First-principles data

Crystal  Space group  experiment  Functional  Remark  Result
F12 Fe2 Mn3  P622  -  r2SCAN+U  -  formation energy -2.70 eV/atom
In1 Np2 Pt2  P4/mbm  -  DFT (r2SCAN)  -  volume per atom 22.8 Å^3/atom
Cs2HfTe3  C2/c  -  r2SCAN+rVV10  -  formation energy -1.23 eV/atom
BaAl2O4 (barium aluminate)  P6322  -  DFT (r2SCAN)  -  modulus of rigidity (G) 40.1 GPa; Young modulus 105 GPa
Al2 Cs4 Eu1 Te6  C2/m  -  DFT-PBE  -  magnetization M 0.54 μ_B/atom
Ba1 Ra1 Se6 Ti2  P3m1  -  HSEsol  -  volume per atom 25.8 Å^3/atom
Ti3SbN  Pm-3m  -  DFT (r2SCAN)  -  maximum magnetic moment on an individual atom 0.57 Bohr magnetons; magnetization 0.46 T; magnitude of the spin polarisation P at the Fermi energy 7 %; energy of the lowest non-ferromagnetic order relative to the ferromagnetic state 22 meV per magnetic atom
Ni2 P2 Sc1  I4/mmm  -  DFT (r2SCAN)  -  magnetization M 0.00 μ_B/atom
double perovskite Cs2BiInBr6  Fm-3m  -  hybrid DFT (HSE06)  -  calculated minimum direct energy gap 0.72 eV
Nd1 Sb4 Sn4  P-3m1  -  the learned potential PET-OMat, at its own relaxed structure and not DFT's  -  volume after relaxation with a machine learning potential 31.34 Å^3/atom; formation energy ΔEf with structures relaxed and evaluated by a machine-learned interatomic potential -0.242 eV/atom; MLIP energy above competing phases (MLIP-relaxed structures) 31 meV/atom
ordered Cs0.2Li0.8Cl  P-4m2  -  r2SCAN+rVV10  -  magnetization M 0.00 μ_B/atom
Eu1 Mn1 Si1  P63/mmc  -  DFT (r2SCAN)  -  formation energy -0.38 eV/atom
Ca3PtI4  P-3m1  -  r2SCAN+rVV10  -  volume per atom 35.5 Å^3/atom
Ga2 Mn2 O11 Sr4  Cmmm  -  DFT (r2SCAN)  -  magnetization M 0.00 μ_B/atom
Ba2CuHgO4 (Hg1201)  P4/mmm  -  DFT (r2SCAN)  -  maximum magnetic moment on an individual atom 0.48 Bohr magnetons; magnetization 0.00 T; energy of the lowest non-ferromagnetic order relative to the ferromagnetic state -52 meV per magnetic atom
As1 Lu2 O2  Ibam  -  DFT (r2SCAN)  -  formation energy -2.92 eV/atom
Al1 Ce1 Ir2 Si1  P4/nmm  -  DFT-PBE  -  formation energy -0.99 eV/atom
cubic cesium hexabromostannate  -  -  DD-r2SCANH with spin-orbit coupling  -  calculated energy gap 3.48 eV
CaPbF6 (calcium hexafluoroplumbate)  Fm-3m  -  hybrid DFT (HSE06)  -  calculated energy gap 6.12 eV
Ac2 Fe1 Ni1 O6  R-3  -  r2SCAN+U  -  formation energy -2.66 eV/atom
Cl6 Cs2 Lu1 Na1  P-3m1  Cl6 Cs2 Lu1 Na1 (ideal cryolite (elpasolite), cubic, Fm-3m): formation enthalpy = -2390 kJ/mol (single crystal, 298 K, solution calorimetry with thermochemical cycle)  DFT-PBE  -  formation energy -2.15 eV/atom
CaBe(OH)4  Cc  -  r2SCAN+rVV10  -  calculated energy gap 5.26 eV
zircon-type PaSiO4  -  -  DFT (r2SCAN)  -  volume per atom 13.1 Å^3/atom
Al1 Ho1  Pbcm  -  DFT (r2SCAN)  -  volume per atom 22.9 Å^3/atom
ordered Mg0.5Zn0.5S  Pna21  -  r2SCAN+rVV10  -  magnetization M 0.00 μ_B/atom
MnAuSe4  P2/m  -  DFT (r2SCAN)  the magnetic order is undecided  magnetization M 0.67 μ_B/atom
Hg1 K4 Li2 S4  C2/m  -  r2SCAN+rVV10  -  magnetization M 0.00 μ_B/atom
F1 Mg1 Sb1 Sr1  P4/nmm  -  the learned potential PET-MAD, at its own relaxed structure and not DFT's  -  volume per atom (ML potential) 23.45 Å^3/atom; energy of formation ΔEf from a machine-learned interatomic potential -2.170 eV/atom; energy with respect to competing phases using a machine-learning interatomic potential 11 meV/atom
Cr5 F24 Li4 Na6  I41/a  -  r2SCAN+U  -  calculated minimum direct energy gap 2.77 eV
Bi2 Cd1 O6  P-31m  Bi2 Cd1 O6 (P321): volume = 13.93 Å³/atom (diffraction)  r2SCAN+rVV10  -  volume per atom 14.6 Å^3/atom
Ba2OTe  P4/nmm  optical gap = 3.0 eV (approximate value)  GW (G0W0 from HSE06)  -  calculated energy gap 3.45 eV
inverse spinel NiFe2O4  Imma  NiFe2O4 (inverse spinel, Fd-3m): density = 5.37 g/cm³ (298 K, X-ray density)  DFT-PBE  -  ρ 5.38 g/cm^3; energy relative to competing phases 1 meV/atom; cohesion energy 5.02 eV/atom; density of states at the Fermi energy 0.08 per eV per atom